{"compound": "rhombohedral ZnIn5", "space_group": "R32, no. 155", "method": "DFT-PBEsol", "formation energy [eV per atom]": 0.1}
{"compound": "trigonal AuCu5Sn6", "space_group": "P-3m1, no. 164", "system": "+1.5% uniaxial strain parallel to [0001]", "method": "optB86b-vdW", "density of states within about 0.4 eV of the Fermi level [states/eV per atom]": 0.332}
{"compound": "tetragonal PbCaZr2O6", "space_group": "I-42m, no. 121", "method": "MS2", "calculated smallest direct gap [eV]": 3.392}
{"compound": "orthorhombic TiZrO4", "space_group": "Cmmm, no. 65", "experiment": "TiZrO4 (alloy, Pbcn): band gap = 3.65 eV (diffuse reflectance at room temperature)", "method": "DFT-HSE06", "calculated band gap [eV]": 3.6}
{"compound": "tetragonal Pt2As", "space_group": "P4/nmm, no. 129", "method": "SevenNet-l3i5 (machine-learned potential)", "remark": "doubtful: it relaxed to a cell whose proportions differ from the given one's by over 8%", "volume [Å³ per atom]": 18}
{"compound": "fcc tin", "method": "RPBE", "density of states within about 0.4 eV of the Fermi level [states/eV per atom]": 0.528}
{"compound": "defect chalcopyrite mercury thiogallate", "system": "+1% uniaxial strain parallel to [001]", "method": "DFT-PBEsol", "static dielectric constant": 12}
{"compound": "Hf2Se3Te", "system": "two-dimensional structure, biaxial strain ε_∥ = +2.4%", "method": "PBE+SOC", "ionization energy [eV]": 4.9}
{"compound": "tetragonal nickel monoxide", "space_group": "P42/mmc, no. 131", "system": "+1% uniaxial strain parallel to [100]", "method": "DFT-PBEsol", "lowest optical phonon at the zone centre (negative if imaginary) [cm⁻¹]": 214.7}
{"compound": "orthorhombic BAlAsSb", "space_group": "Pmm2, no. 25", "system": "+0.5% uniaxial strain parallel to [010]", "method": "DFT-PBEsol", "volume [Å³ per atom]": 21}
{"compound": "cubic V3InN4", "space_group": "Pm-3m, no. 221", "method": "DFT-r2SCAN", "remark": "not the ground state; doubtful", "shear modulus (Hill average) [GPa]": 109.9, "Young's modulus (Hill average) [GPa]": 285.7, "elastic constant C11 [GPa]": 385.6, "elastic constant C12 [GPa]": 163.4, "elastic constant C44 [GPa]": 109.2, "Poisson's ratio (Hill average)": 0.299}
{"compound": "monoclinic Cs2Cu2Cl3Br3", "space_group": "Cm, no. 8", "system": "+0.8% uniaxial strain parallel to [010]", "method": "DFT (LDA)", "calculated band gap [eV]": 0.0}
{"compound": "Mg2Sn2GeO8", "space_group": "C2/m", "method": "DFT-PBEsol", "electron effective mass [electron masses]": 0.29}
{"compound": "cubic MgCu2", "space_group": "Fd-3m, no. 227", "system": "P = 10 GPa", "method": "SevenNet-l3i5 (machine-learned potential)", "lowest optical phonon at the zone centre (negative if imaginary) [cm⁻¹]": 83.16}
{"compound": "Na2CuF4", "space_group": "P21/c", "system": "+3% uniaxial strain along [010]", "experiment": "unstrained Na2CuF4 (P21/c): volume = 12.26 Å³/atom (diffraction)", "method": "DFT-PBE", "volume [Å³ per atom]": 13}
{"compound": "rhombohedral CsGa7", "space_group": "R-3m, no. 166", "system": "-1% uniaxial strain parallel to [0001]", "experiment": "unstrained CsGa7 (R-3m): volume = 22.97 Å³/atom (diffraction)", "method": "PET-OMat-S (machine-learned potential)", "volume [Å³ per atom]": 24}
{"compound": "monoclinic GeSi2", "space_group": "Cm, no. 8", "system": "-0.75% uniaxial strain parallel to [001]", "method": "GFN1-xTB (tight binding)", "calculated smallest direct gap [eV]": 0.437}
{"compound": "cubic Si5Ge3", "space_group": "P-43m, no. 215", "system": "P = 2 GPa", "method": "DFT (LDA)", "remark": "without LO-TO splitting", "highest zone-center phonon [cm⁻¹]": 489}
{"compound": "tetragonal BaAg2Se2", "space_group": "I4/mmm, no. 139", "system": "under biaxial strain of -2% in the (001) plane", "method": "DFT-PBE", "lowest optical phonon at the zone centre (negative if imaginary) [cm⁻¹]": 43.66}
{"compound": "Zr3Ti2O10", "space_group": "I4/mmm", "method": "DFT-PBE", "lattice constant a [Å]": 3.545, "lattice constant c [Å]": 25.09, "density [g/cm³]": 5.577, "mean distance to the nearest neighbour [Å]": 2.158, "shortest distance from Zr to its first shell of neighbours [Å]": 2.191, "longest distance from Zr to its first shell of neighbours [Å]": 2.193}
{"compound": "monoclinic K6Si2O7", "space_group": "P21/c, no. 14", "system": "uniaxially strained by +2.4% along [010], zero transverse strain", "method": "DFT-r2SCAN", "electron effective mass [electron masses]": 0.48}
{"compound": "orthorhombic Fe3Ni5", "space_group": "Pmm2, no. 25", "system": "under biaxial strain of +0.5% in the (001) plane", "method": "MEAM (force field)", "volume [Å³ per atom]": 11}
{"compound": "rhombohedral InGaAl3As5", "space_group": "R3m, no. 160", "system": "under biaxial strain of -0.75% in the (0001) plane", "method": "HSEsol", "calculated band gap [eV]": 1.1}
{"compound": "tetragonal SrMg2N2", "space_group": "P4mm, no. 99", "system": "-1.5% uniaxial strain parallel to [100]", "method": "DFT-PBEsol", "lowest optical phonon at the zone centre (negative if imaginary) [cm⁻¹]": 58.83, "mean electronic relative permittivity": 5.655, "long-wavelength refractive index (mean over directions)": 2.378}
{"compound": "PdPtS2", "space_group": "Pmm2", "method": "LAK", "remark": "doubtful: it includes the strain energy of another functional's geometry", "formation energy [eV per atom]": -0.6}
{"compound": "orthorhombic lithium metagermanate", "space_group": "Cmc21, no. 36", "system": "+1% (010) biaxial strain, out-of-plane dimension fixed", "experiment": "unstrained Li2GeO3 (Cmc21): optical gap = 6.0 eV", "method": "DFT-PBE", "calculated band gap [eV]": 3.6}
{"compound": "WMoO6", "system": "two-dimensional structure, uniaxial ε = +0.5% along the shortest lattice translation", "method": "DFT-HSE06", "calculated band gap [eV]": 2.4}
{"compound": "Cd3Pb2SiCl18", "system": "two-dimensional structure, fixed Zn3Pb2SiCl18 cell", "method": "PBEsol+D3(BJ)", "ionization energy [eV]": 7.4}
{"compound": "cubic MgTlH3", "space_group": "Pm-3m, no. 221", "system": "under biaxial strain of +2% in the (110) plane", "method": "DFT-PBE", "volume [Å³ per atom]": 14}
{"compound": "monoclinic IrCoGeSi", "space_group": "P21, no. 4", "system": "uniaxially strained by +1.5% along [100], zero transverse strain", "method": "DFT-PBE", "mean distance to the nearest neighbour [Å]": 2.334, "shortest distance from Ge to its first shell of neighbours [Å]": 2.350, "longest distance from Ge to its first shell of neighbours [Å]": 3.027}
{"compound": "W2S3Se", "system": "sheet, +1.5% uniaxial strain along a shortest lattice vector", "method": "Stillinger-Weber (force field)", "energy relative to the unstrained cell [meV/atom]": 2.424, "uniaxial stress, positive in tension [N/m]": 1.771}
{"compound": "Ta2RuN3", "space_group": "P-62m", "method": "DFT-r2SCAN", "formation energy [eV per atom]": -0.9}